r2SCAN predicts that kutnohorite MnCaC2O6 has a density of 3.180 g/cm³, a mean distance to the nearest neighbour of 1.488 Å, a lattice constant a of 4.895 Å, a lattice constant c of 16.24 Å and a mean distance from the Mn site to its 6 nearest neighbours of 2.177 Å. As measured, it has a density of 3.1 g/cm³ (kutnahorite) and a = 4.88, c = 16.36 Å (kutnahorite). PET-OMat-S (machine-learned potential) predicts that chromium vanadate-III has a volume of 12.3 Å³/atom. Measurements on it find a volume of 11.38 Å³/atom (diffraction). GFN1-xTB (tight binding) predicts that Ge4Si (space group I-4m2, tetragonal) has a volume of 23.9 Å³/atom. PET-OMat-S (machine-learned potential) predicts that Ge5C3 (space group P3m1, trigonal) has an elastic constant C11 of 222.4 GPa, an elastic constant C12 of 69.15 GPa, an elastic constant C13 of 12.76 GPa, an elastic constant C33 of 81.81 GPa and an elastic constant C44 of -10.94 GPa. WC gives TaAl (space group P4/mmm) a density of states within about 0.2 eV of the Fermi level of 0.376 states/eV per atom and a mean Fermi velocity of 5.631 10⁵ m/s. LDA gives GeSnO4 (space group Cmmm) (+1.5% uniaxial strain along [010]) (remark: doubtful: the pseudopotential, basis or grid may have caused an error) a lowest optical phonon at the zone centre (negative if imaginary) of 107.7 cm⁻¹. PBE gives Au2CsI3 (space group Cmcm, orthorhombic) a volume of 42.6 Å³/atom. SevenNet-l3i5 (machine-learned potential) gives SnSi5Ge6 (space group C2) a volume of 22.9 Å³/atom. r²SCAN+rVV10 predicts that an atomically thin sheet of WSeTe (-0.5% biaxial strain in its plane) (remark: doubtful) has an ionization energy of 5.49 eV. PBE gives an atomically thin sheet of W2Se3Te (+2% biaxial strain in its plane) a mean distance to the nearest neighbour of 2.589 Å, a height between the outermost atoms of 3.516 Å, a shortest distance from Te to its first shell of neighbours of 2.735 Å and a longest distance from Te to its first shell of neighbours of 2.739 Å. PBE gives In3Sc4N7 (space group C2/m, monoclinic) (+2% uniaxial strain along [010]) (remark: without LO-TO splitting) a top optical phonon of 566 cm-1. PBE predicts that zinc germanium nitride (space group R-3m, rhombohedral) has a lowest optical phonon at the zone centre (negative if imaginary) of 74.95 cm⁻¹. PBEsol predicts that CuPSe2 (space group R3m, rhombohedral) (remark: doubtful: it includes the strain energy of another functional's geometry) has an energy of formation of 0.04 eV/atom. PET-MAD-S 1.6 (machine-learned potential) gives WSiC2 (space group P3m1, trigonal) (+1.2% biaxial strain in the (10-10) plane) an energy relative to the unstrained cell of 4.909 meV/atom and a mean in-plane stress, positive in tension of 5.625 GPa. LDA predicts that SnO2 (space group P42/nmc) has a mean electron mass of 0.15 m_e. In the lab, SnO2 (P42/mnm) shows an electron mass of 0.3 m_e (density-of-states). PBEsol predicts that osmium diselenide (space group Pa-3, cubic) (-3.6% biaxial strain in the (001) plane) has a volume of 16.5 Å³/atom. As measured, unstrained OsSe2 (Pa-3) has a volume of 17.52 Å³/atom (diffraction).